Simulation summary

Ga1 Sb1 Se1 Te2 [C2/m]
functional: LDA
enthalpy of formation: -0.2 eV/atom

wurtzite GaAs [P63mc]
functional: PBE
enthalpy of formation: -0.3 eV/atom
measured: GaAs (F-43m): formation enthalpy = -17 kcal/mol (298 K)

WMo3Te8 [Pmm2], -2% biaxial strain in the (010) plane
functional: rVV10
unit cell dimension a: 3.526 Å
b lattice parameter: 14.39 Å
unit-cell edge length c: 6.109 Å
density: 7.991 g/cm^3
⟨d<sub>NN</sub>⟩: 2.753 Å
minimum first-shell coordination distance d<sub>min</sub> of Mo: 2.752 Å

Cr1 Li4 Mo1 O8 [Amm2]
functional: MACE-MPA-0 (machine-learned potential)
softest optical mode frequency at q = 0 (negative if unstable): 64.30 1/cm

S4 Te1 Zn5 [I-4m2], -1.5% biaxial strain in the (001) plane
functional: LDA
perpendicular strain ε<sub>⊥</sub> along the (001) normal: 1.858 %

half-Heusler YPtBi, +1.6% uniaxial strain along [001]
functional: PBEsol
softest optical mode frequency at q = 0 (negative if unstable): 112.7 1/cm

Cr2 Nb1 Si6 [C222], +1% biaxial strain in the (001) plane
functional: PBE
largest Cr–ligand distance in the first coordination shell: 2.708 Å
perpendicular strain ε<sub>⊥</sub> along the (001) normal: -0.459 %

Al2 C1 N1 Zr4 [P-31m]
functional: PBE
computed band-gap energy: 0.0 eV

Mg1 O2 Zn1 [P3m1]
functional: PBE
remark: without LO-TO splitting
maximum zone-center phonon frequency (no LO-TO splitting): 512 1/cm

AgCu5Sn2 [Pm], +1% biaxial strain in the (001) plane
functional: LDA
density of states within about 0.2 eV of the Fermi energy: 0.269 states/eV per atom
E<sub>strain</sub>: 1.141 meV/atom
average in-plane stress (tensile positive): 1.327 GPa

Cu1 Sn2 [I4/mmm]
functional: PBE+D3(BJ)
softest optical mode frequency at q = 0 (negative if unstable): 38.44 1/cm

Ge1 Pd1 Pt1 Si1 [Pmc2<sub>1</sub>]
functional: revPBE
computed band-gap energy: 0.0 eV

As1 V1 [Pnma], on the lattice of FeAs
functional: PBEsol
⟨d<sub>NN</sub>⟩: 2.320 Å
average V-site bond length (6 nearest neighbors): 2.412 Å

Ge3 Si7 W5 [Fmm2]
functional: AM05
computed band-gap energy: 0.0 eV

In4P2AsSb [R3m]
functional: PBE
c<sub>44</sub>: 21.90 GPa
polycrystalline Poisson's ratio ν (Hill average): 0.288
empirically estimated Vickers hardness: 3.631 GPa
aggregate compressional wave velocity V<sub>P</sub>: 4.007 km/s
aggregate shear-wave velocity V<sub>S</sub>: 2.186 km/s
θ<sub>D</sub>^el: 234.6 K

Ge2SSe [Pmc21]
functional: WC
computed band-gap energy: 0.9 eV
measured: Ge2SSe (alloy, Pnma): band gap = 1.38 eV (polarised absorption and photoreflectance)